Computed values

- wurtzite GaP (P63mc): r2SCAN+rVV10 modulus of rigidity 57 GPa, E 141 GPa; vs expt.: GaP (F-43m): shear modulus = 55.3 GPa (isotropic average of measured elastic constants); GaP (zincblende, F-43m): Young's modulus = 142.9 GPa (isotropic polycrystal average)
- monoclinic Hf5Zr2N2 (C2/m, #12): r2SCAN modulus of rigidity 61 GPa, E 159 GPa
- trigonal Cs2Ga2Sb2O7 (P-3m1, #164): r2SCAN modulus of rigidity 20 GPa, E 53 GPa
- CdTiNb2O8 (P2): r2SCAN modulus of rigidity 59 GPa, E 158 GPa
- Mg4FeO5 (C2/m): r2SCAN+U+rVV10 modulus of rigidity 91 GPa, E 231 GPa
- hexagonal Ti3GeN2 (P63/mmc, #194): r2SCAN modulus of rigidity 125 GPa, E 312 GPa
- rhombohedral Y3BiO6 (R-3, #148): r2SCAN modulus of rigidity 56 GPa, E 148 GPa
- tetragonal NdMn4Si2 (P42/mnm, #136): r2SCAN modulus of rigidity 67 GPa, E 158 GPa
- Mn3O4 (I41/amd): r2SCAN+U modulus of rigidity 50 GPa, E 133 GPa
- cubic In4AsP3 (P-43m, #215): r2SCAN+rVV10 modulus of rigidity 32 GPa, E 84 GPa
- Cr3GeC (Cmcm): r2SCAN modulus of rigidity 95 GPa, E 232 GPa
- rhombohedral LuZnGaO4 (R3m, #160): r2SCAN modulus of rigidity 66 GPa, E 176 GPa
- hexagonal Y3H2 (P63/mmc, #194): r2SCAN+rVV10 modulus of rigidity 35 GPa, E 87 GPa
- D019 Fe3Sn (P63/mmc, #194): r2SCAN modulus of rigidity 52 GPa, E 136 GPa
- triclinic Hf7WO16 (P1, #1): r2SCAN modulus of rigidity 119 GPa, E 305 GPa
- tetragonal Pd5SnTe2 (I4/mmm, #139): r2SCAN modulus of rigidity 28 GPa, E 67 GPa
- tetragonal NdSbSe (P4/nmm, #129): r2SCAN+rVV10 modulus of rigidity 38 GPa, E 97 GPa
- Ga4Al2O9 (P-3c1): r2SCAN modulus of rigidity 119 GPa, E 308 GPa
- orthorhombic BaCaSn (Pnma, #62): r2SCAN modulus of rigidity 20 GPa, E 48 GPa
- monoclinic Zr2V2FeCo (C2/m, #12): r2SCAN modulus of rigidity 58 GPa, E 154 GPa
- tetragonal Sc5SiS4 (I4/m, #87): r2SCAN modulus of rigidity 63 GPa, E 156 GPa
- vysotskite (palladium sulfide) (P42/m, #84): r2SCAN+rVV10 modulus of rigidity 35 GPa, E 97 GPa
- monoclinic LuYO2(O2) (Cm, #8): r2SCAN modulus of rigidity 69 GPa, E 181 GPa
- 1:2 ordered perovskite barium magnesium tantalate: r2SCAN modulus of rigidity 90 GPa, E 225 GPa